[r2SCAN meta-GGA] tetragonal Rh7 Ta1 (P4/mmm): cell volume per atom = 14.1 Å³ per atom
[r2SCAN+rVV10] rhombohedral Ge1 Pb4 S4 Te1 (R3m): cell volume per atom = 26.5 Å³ per atom
[r2SCAN meta-GGA] tetragonal O48 Pb16 Pd1 Ti15 (I4mm): cell volume per atom = 13.0 Å³ per atom
[r2SCAN+rVV10] tetragonal Co5 Fe1 Ga2 (I4/mmm): cell volume per atom = 11.4 Å³ per atom
[r2SCAN+rVV10] monoclinic C2 La1 O6 Tl1 (C2/c): cell volume per atom = 14.6 Å³ per atom
[r2SCAN meta-GGA] cubic Ca3 O4 Sr1 (Pm-3m): cell volume per atom = 14.7 Å³ per atom
[optB86b-vdW] hexagonal B1 Te1 (P63/mmc): cell volume per atom = 20.8 Å³ per atom
[r2SCAN meta-GGA] La2NiSi2 (C2/m), no spin: cell volume per atom = 22.4 Å³ per atom
[r2SCAN meta-GGA] orthorhombic As1 Ga1 O4 (C2221): cell volume per atom = 14.8 Å³ per atom [experiment: As1 Ga1 O4 (P3121): volume 13.61 Å³/atom (173 K, diffraction)]
[r2SCAN meta-GGA] tetragonal C4 Hf4 Zr1 (I4/m): cell volume per atom = 14.0 Å³ per atom
[r2SCAN meta-GGA] Ba2PdO3 (Immm): cell volume per atom = 17.5 Å³ per atom [experiment: volume 17.39 Å³/atom (diffraction)]
[r2SCAN+rVV10] RbNd2AgS4 (Cmcm): cell volume per atom = 26.1 Å³ per atom
[DFT (PBEsol)] tetragonal Al1 O6 Ta2 (P42/mnm): cell volume per atom = 10.7 Å³ per atom
[r2SCAN meta-GGA] TaNi3 (Pmmn): cell volume per atom = 12.0 Å³ per atom [experiment: volume 12.22 Å³/atom (diffraction)]
[r2SCAN+rVV10] Ga3AsSe3 (Cm): cell volume per atom = 24.1 Å³ per atom
[r2SCAN meta-GGA] Fe7Co4Ga (P4/mmm): cell volume per atom = 11.5 Å³ per atom